DFT results

crystal & space group & system & method & remark & result & lab value \\
\hline
Rb$_{2}$CrF$_{6}$ & Fm-3m, #225 & +2% biaxial strain in the (001) plane & DFT (PBE) & doubtful: the average over energy may be far from the value at the Fermi level itself, and can even change the other way & density of electronic states g(E) within roughly 0.2 eV on either side of the Fermi level 0.829 states/eV per atom & - \\
trinickel silicide & Fm-3m, #225 & - & DFT (PBE) & - & density of electronic states g(E) within roughly 0.2 eV on either side of the Fermi level 0.694 states/eV per atom; Fermi-surface average of v$_{F}$ 4.426 10⁵ m/s & - \\
B$_{4}$N$_{3}$As & Pmm2, #25 & - & DFT-LDA & - & density of electronic states g(E) within roughly 0.2 eV on either side of the Fermi level 0.056 states/eV per atom & - \\
ZrBr2 & Fm-3m & - & r2SCAN meta-GGA & - & density of electronic states g(E) within roughly 0.2 eV on either side of the Fermi level 2.220 states/eV per atom; Fermi-surface average of v$_{F}$ 1.385 10⁵ m/s & - \\
CrFeAs & P-62m, #189 & - & r2SCAN meta-GGA & not the ground state & density of electronic states g(E) within roughly 0.2 eV on either side of the Fermi level 0.911 states/eV per atom; spin polarisation in the vicinity of the Fermi level -42.58 %; largest atomic spin magnetic moment 2.892 Bohr magnetons & ordered moment = 0.89 μB (single crystal, for Cr, 2.5 K, single-crystal neutron diffraction) \\
Mn$_{2}$Ir$_{4}$HgGe & R-3m, #166 & -1.5% biaxial strain in the (0001) plane & DFT-LDA & - & density of electronic states g(E) within roughly 0.2 eV on either side of the Fermi level 0.630 states/eV per atom; spin polarisation in the vicinity of the Fermi level 77.41 %; largest atomic spin magnetic moment 3.267 Bohr magnetons & - \\
WMo & R-3m, #166 & at 3 GPa & DFT-LDA & doubtful: the k-mesh, or the interpolation on it, may be too coarse & density of electronic states g(E) within roughly 0.2 eV on either side of the Fermi level 0.782 states/eV per atom; Fermi-surface average of v$_{F}$ 6.852 10⁵ m/s & - \\
WCrSb$_{2}$ & P-6m2, #187 & - & DFT (PBE) & not the ground state & density of electronic states g(E) within roughly 0.2 eV on either side of the Fermi level 0.646 states/eV per atom; Fermi-surface average of v$_{F}$ 2.884 10⁵ m/s; spin polarisation in the vicinity of the Fermi level -7.11 %; largest atomic spin magnetic moment 2.828 Bohr magnetons & - \\
Sb & Pm-3m & - & PBEsol+D3(BJ) & doubtful & density of electronic states g(E) within roughly 0.2 eV on either side of the Fermi level 0.455 states/eV per atom & - \\
Pb$_{3}$CGe$_{2}$ & I-4m2, #119 & - & r2SCAN+rVV10 & - & density of electronic states g(E) within roughly 0.2 eV on either side of the Fermi level 0.262 states/eV per atom & - \\
Sn$_{2}$CSi & P-4m2, #115 & - & DFT (PBEsol) & - & density of electronic states g(E) within roughly 0.2 eV on either side of the Fermi level 0.117 states/eV per atom & - \\
fluorite-type Al$_{2}$Au & - & - & DFT (PBEsol) & - & density of electronic states g(E) within roughly 0.2 eV on either side of the Fermi level 0.302 states/eV per atom; Fermi-surface average of v$_{F}$ 11.04 10⁵ m/s & - \\
CsCl-type RhIn & Pm-3m & - & r2SCAN meta-GGA & - & density of electronic states g(E) within roughly 0.2 eV on either side of the Fermi level 0.555 states/eV per atom; Fermi-surface average of v$_{F}$ 4.123 10⁵ m/s & - \\
VN & P63mc & - & TPSS & doubtful & density of electronic states g(E) within roughly 0.2 eV on either side of the Fermi level 0.476 states/eV per atom; Fermi-surface average of v$_{F}$ 2.262 10⁵ m/s & - \\
tungsten(VI) sulfide & Imma, #74 & - & DFT (PBE) & - & density of electronic states g(E) within roughly 0.2 eV on either side of the Fermi level 0.541 states/eV per atom & - \\
AsSb3 & Cm & -1% biaxial strain in the (100) plane & DFT-LDA & - & density of electronic states g(E) within roughly 0.2 eV on either side of the Fermi level 0.177 states/eV per atom; Fermi-surface average of v$_{F}$ 5.152 10⁵ m/s; strain energy 2.657 meV per atom; mean in-plane stress (negative in compression) -1.145 GPa & - \\